formula  symmetry  system  method  remark  result  expt.
pyrochlore-type In2Si2O7  -  Pt on the In site (Pt(In)), 1 in 8  r2SCAN meta-GGA  -  total spin moment m_s of the cell 1 μB; maximum local spin moment 0.526 μB  -
cubic antiperovskite Ca3SiO  -  -  MACE-MPA-0 (machine-learned potential)  -  V/N 22 Å^3/atom  Ca3SiO (Pnma): volume = 20.98 Å³/atom (diffraction)
Hg3ZnSeTe3  R3m  Bi on the Te site (Bi(Te)) (next to 4 Hg), 1 in 12  revPBE0  -  calculated energy separation between the highest filled and lowest empty states 0.000 eV  -
TiS2I2  C2/m  2D sheet, 2 layers  HSE12s  -  calculated energy gap 1.7 eV  -
Ti3AgTe6(11-20) surface  R-3  9.8 Å film  DFT (PBEsol)  -  calculated energy gap 0.0 eV  -
rutile CrO2  P42/mnm  (100) surface, 11.0 Å film  DFT (PBEsol)  -  electron work function 6.0 eV  -
CdHg3ZnSe5  Imm2  -  Stillinger-Weber (force field)  without LO-TO splitting  highest-frequency Γ mode without LO–TO splitting 301 cm⁻¹  -
La6IrO12  R-3  neutral La interstitial, 38-atom cell  DFT (PBEsol)  -  total spin moment m_s of the cell 3 μB; maximum local spin moment 0.774 μB  -
FeCoPd4(101) surface  P4/mmm  10.5 Å film  r2SCAN meta-GGA  -  DOS near E_F (about ±0.2 eV) 0.674 states/eV per atom; spin polarization near the Fermi level -62.84 %; maximum local spin moment 3.342 μB  -
Ag2In  -  (001)-oriented film, about 12 Å thick ({0001} on the underlying hexagonal axes)  BEEF-vdW  -  DOS near E_F (about ±0.2 eV) 0.295 states/eV per atom  -
PtAuGa2(110) surface  Pmc2_1  9.3 Å film  DFT (PBEsol)  -  surface energy per unit area 1.1 J/m^2  -
RuRh  P-3m1  -  r²SCAN+SOC  -  DOS near E_F (about ±0.2 eV) 0.996 states/eV per atom; avg. Fermi velocity v_F 4.602 10⁵ m/s  -